Computed values

DFT-r2SCAN predicts that A15 Mo₃Si has a lattice constant a of 4.885 Å, a density of 9.001 g/cm³, a mean distance to the nearest neighbour of 2.515 Å and a mean distance from Mo to its 14 nearest neighbours of 2.839 Å. In the lab, it shows a = 4.89 Å and a density of 8.7 g/cm³ (A15). optB88-vdW gives the Ga_Ti defect (site 2 of 2) in La₄Ti₃O₁₂ (space group R3̄, rhombohedral) (1 in 6) a net spin moment of the cell of 0.993 μB and a largest spin moment on one atom of 0.183 μB. r2SCAN+SOC predicts that Sc₃Hf₄Zr₄ (space group Immm, orthorhombic) (remark: doubtful: it includes the strain energy of another functional's geometry) has an energy of formation of 0.05 eV/atom. DFT-HSE06 predicts that a thin film exposing the (001) face of Pb₃S₂Br₂ (about 8 Å thick (on the ordered crystal's own axes), with Cl for the outermost Br) has an electron affinity of 3.41 eV.